{"formula": "In2Te2BrI", "sg": "Cm", "xc": "optPBE-vdW", "hole mass (harmonic mean over directions) [m_e]": 0.497, "shear modulus (Hill average) [GPa]": 5.78, "Young's modulus (Hill average) [GPa]": 14.89, "Poisson's ratio (Hill average)": 0.289}
{"formula": "Rh7Al", "sg": "Fm-3m", "xc": "r2SCAN", "remark": "without LO-TO splitting", "top optical phonon [cm⁻¹]": 278}
{"formula": "Pt2CoAl3", "sg": "No. 123", "xc": "PBEsol", "density of states within about 0.2 eV of the Fermi level [states/eV per atom]": 0.530, "shear modulus (Hill average) [GPa]": 68.22, "Young's modulus (Hill average) [GPa]": 183.9, "elastic constant C11 [GPa]": 281.0, "elastic constant C12 [GPa]": 145.9, "elastic constant C13 [GPa]": 178.3}
{"formula": "TaNi6Al", "sg": "No. 123", "xc": "r2SCAN", "density [g/cm³]": 10.15, "mean distance to the nearest neighbour [Å]": 2.514, "lattice constant a [Å]": 3.594, "lattice constant c [Å]": 7.097, "mean distance from the Al site to its 12 nearest neighbours [Å]": 2.517}
{"formula": "CaYB4", "sg": "No. 191", "xc": "PBEsol", "elastic constant C33 [GPa]": 304.8, "elastic constant C44 [GPa]": 119.0, "Drude plasma energy (mean over directions) [eV]": 3.797, "Drude plasma energy (in the basal plane) [eV]": 4.486, "Drude plasma energy (along c) [eV]": 1.734, "resistivity times mean free path, ρλ (mean over directions) [10⁻¹⁶ Ω m²]": 18.36}
{"formula": "Ta2WCu", "sg": "No. 225", "xc": "LDA (VWN)", "density of states within about 0.2 eV of the Fermi level [states/eV per atom]": 0.857, "mean Fermi velocity [10⁵ m/s]": 3.433}
{"formula": "PbSe2", "sg": "No. 205", "case": "biaxially strained by -1.2% in the (111) plane", "xc": "PBEsol", "volume [Å³ per atom]": 30.2}
{"formula": "Mg2ZnCdTe4", "sg": "Pm", "case": "-1.2% biaxial strain in the (001) plane", "xc": "PBEsol", "static permittivity": 9.4}
{"formula": "Zr2InC", "sg": "No. 160", "xc": "BEEF-vdW", "density of states within about 0.2 eV of the Fermi level [states/eV per atom]": 0.300, "mean Fermi velocity [10⁵ m/s]": 5.161}
{"formula": "Ti2MoAl", "sg": "No. 131", "xc": "r2SCAN", "energy of formation [eV per atom]": -0.22}
{"formula": "Pd2NiSi6", "sg": "No. 164", "xc": "PBEsol", "remark": "without LO-TO splitting", "top optical phonon [cm⁻¹]": 340}
{"formula": "CaHfIrAl", "sg": "No. 216", "xc": "BEEF-vdW", "mean electron mass [electron masses]": 0.90}
{"formula": "Ca2AuO2Br", "sg": "No. 166", "xc": "r2SCAN+D3(BJ)", "computed band gap [eV]": 3.25}
{"formula": "MgZr2Ti", "sg": "No. 123", "xc": "TPSS", "remark": "doubtful", "mean Fermi velocity [10⁵ m/s]": 2.628}
{"formula": "Sc6Ga2N", "sg": "Fm-3m", "case": "+1% biaxial strain in the (001) plane", "xc": "LDA", "density of states within about 0.2 eV of the Fermi level [states/eV per atom]": 0.863}
{"formula": "V4AuSiC2", "sg": "P-6m2", "xc": "r2SCAN", "remark": "doubtful: the average over energy may be far from the value at the Fermi level itself, and can even change the other way", "density of states within about 0.2 eV of the Fermi level [states/eV per atom]": 0.648}
{"formula": "Ga7As4Sb3", "sg": "No. 160", "xc": "MACE-MPA-0 (machine-learned potential)", "bulk modulus [GPa]": 50}
{"formula": "Na3Sr3Zn3BiAs2", "sg": "No. 44", "xc": "r2SCAN", "energy of formation [eV per atom]": -0.53}
{"formula": "Ge5C", "sg": "No. 187", "case": "fixed Si5C cell", "xc": "LDA", "density of states within about 0.4 eV of the Fermi level [states/eV per atom]": 0.150}
{"formula": "CaSnSe2", "sg": "No. 123", "xc": "PBEsol", "density [g/cm³]": 5.061, "mean distance to the nearest neighbour [Å]": 2.959, "mean distance from Sn to its 6 nearest neighbours [Å]": 2.962, "mean distance from Ca to its 6 nearest neighbours [Å]": 2.962}
{"formula": "ordered TiIn0.5Al1.5", "sg": "No. 65", "xc": "PET-OMat-S (machine-learned potential)", "remark": "without LO-TO splitting", "top optical phonon [cm⁻¹]": 333}
{"formula": "MgCrF6", "sg": "No. 148", "xc": "HSE06", "lowest optical phonon at the zone centre (negative if imaginary) [cm⁻¹]": 77.05}
{"formula": "Sc3InO", "sg": "No. 221", "xc": "PBEsol", "bulk modulus [GPa]": 108}
{"formula": "NaAg3TiS4", "sg": "P-43m", "xc": "LDA", "volume [Å³ per atom]": 22.2}
{"formula": "ScTaO4", "sg": "P21/c", "xc": "SevenNet-0+D3(BJ) (machine-learned potential)", "shear modulus (Hill average) [GPa]": 86.61, "Young's modulus (Hill average) [GPa]": 226.6, "Poisson's ratio (Hill average)": 0.308, "longitudinal speed of sound in a polycrystal [km/s]": 6.835, "transverse speed of sound in a polycrystal [km/s]": 3.600, "elastic Debye temperature [K]": 523.4}
{"formula": "half-Heusler TiCoSb", "sg": "No. 216", "xc": "PBEsol", "volume [Å³ per atom]": 16.4}
{"formula": "ordered VS1.5Se0.5", "sg": "No. 6", "xc": "r2SCAN+rVV10", "net moment [μB per atom]": 0.33}
{"formula": "B4PAsSb2", "sg": "No. 160", "case": "-1% strain applied along the [11-20] axis", "xc": "r2SCAN", "remark": "without LO-TO splitting", "top optical phonon [cm⁻¹]": 762}
{"formula": "K2AgSbO4", "sg": "No. 82", "case": "biaxially strained by +1% in the (001) plane", "xc": "r2SCAN", "remark": "without LO-TO splitting", "top optical phonon [cm⁻¹]": 695}
{"formula": "LaSe2", "sg": "No. 28", "xc": "r2SCAN", "lattice constant a [Å]": 8.519, "lattice constant b [Å]": 4.273, "lattice constant c [Å]": 8.647, "density [g/cm³]": 6.264, "mean distance to the nearest neighbour [Å]": 2.931}
{"formula": "Ir3PtAl4", "sg": "No. 123", "xc": "LDA", "remark": "doubtful: it includes the strain energy of another functional's geometry", "energy of formation [eV per atom]": -1.00}
{"formula": "Ar", "sg": "No. 223", "xc": "RS-DDH", "computed band gap [eV]": 13.99, "experiment": "Ar (Fm-3m): band gap 14.2 eV (exciton series limit in absorption and reflection)"}